First-principles data

orthorhombic Mg4La2IrRh(010) surface (space group No. 38), film 6.2 angstroms in thickness
functional: GGA-PBEsol
work function: 3.3 eV

rhombohedral ordered Hg0.5Zn0.5Se0.5Te0.5 (space group No. 160), thallium on the mercury site (next to 3 Se and 1 Te), 1-in-8 replacement
functional: LDA
calculated gap between filled and empty levels: 0.000 eV

monoclinic SrS2(010) surface (space group No. 15), film 9.0 angstroms in thickness
functional: GGA-PBEsol
calculated band gap: 1.4 eV
expt.: SrS2 (C2/c): band gap 2.47 eV (nanostructure, diffuse reflectance)

tetragonal CrPd8 (space group No. 139)
functional: HSE03
remark: not the ground state
density of states within about 0.2 eV of the Fermi level: 0.789 states/eV per atom
spin polarisation near the Fermi level: 67.17 %
largest spin moment on one atom: 3.619 μB